Simulation summary

compound  symmetry  system  method  remark  result  observed
AlGaV2O8  Cm  -  r²SCAN  -  lattice constant a 11.83 Å; lattice constant b 3.613 Å; lattice constant c 6.464 Å; density 4.119 g/cm³; mean distance to the nearest neighbour 1.764 Å; β of the conventional cell 107.7 °  -
L12 CrPt3  Pm-3m  -  r²SCAN  -  formation energy -0.3 eV/atom  -
SrO  P63/mmc  -  r²SCAN  without LO-TO splitting  highest zone-center phonon 323 cm-1  SrO (Fm-3m): highest zone-centre phonon = 224.2 cm⁻¹ (TO mode)
orthorhombic Sc2Ni2Ge  Immm  -  r²SCAN  -  density 5.941 g/cm³; mean distance to the nearest neighbour 2.502 Å; lattice constant a 4.009 Å; lattice constant b 5.034 Å; lattice constant c 7.754 Å; mean distance from the Ge site to its 4 nearest neighbours 2.408 Å  -
Sr2Au2GeSi  P4mm  -  HSE06  doubtful: it includes the strain energy of another functional's geometry  formation energy -0.5 eV/atom  -
tetragonal Hf2CO  P4/mmm  -  HSE06  -  density of states within about 0.2 eV of the Fermi level 0.291 states/eV per atom; mean Fermi velocity 9.110 10⁵ m/s; shear modulus (Hill average) 152.0 GPa; Young's modulus (Hill average) 379.1 GPa; elastic constant C11 429.2 GPa; elastic constant C12 216.5 GPa  -
cubic SrMg3Ge2  Pn-3m  -  r²SCAN  -  electron effective mass 0.19 m_e  -
Sc2TiCu3  Cmmm  -  HSE03  doubtful  volume 17 Å³/atom  -
tetragonal Cu2CdTiS4  I-42m  -  PBEsol+SOC  -  theoretical band gap 0.6 eV  -
cubic Ti3Ni  Pm-3n  -  HISS  -  lowest optical phonon at the zone centre (negative if imaginary) -168.6 cm⁻¹  -
Al2GeS  I-42d  -1% biaxial strain in the (110) plane  LDA  -  energy relative to the unstrained cell 1.940 meV/atom; mean in-plane stress, positive in tension -1.479 GPa  -
trigonal ZrAg5O3  P31m  -  r²SCAN  -  density of states within about 0.2 eV of the Fermi level 0.144 states/eV per atom  -
trigonal TiGe2O6  P-31m  -  HSE06  -  theoretical band gap 3.7 eV  -
trigonal HfPt3S8  P-3m1  ε_biax = +1.5% in the (0001) plane  rVV10  -  energy relative to the unstrained cell 5.229 meV/atom; mean in-plane stress, positive in tension 2.764 GPa  -
tetragonal Al2Te5  I4/m  cell parameters taken from In2Te5  HSE06  -  theoretical band gap 1.9 eV  -
cubic CrPb4  Im-3m  -  GAM  not the ground state  density of states within about 0.2 eV of the Fermi level 0.697 states/eV per atom; spin polarisation near the Fermi level 26.17 %; largest spin moment on one atom 3.858 μB  -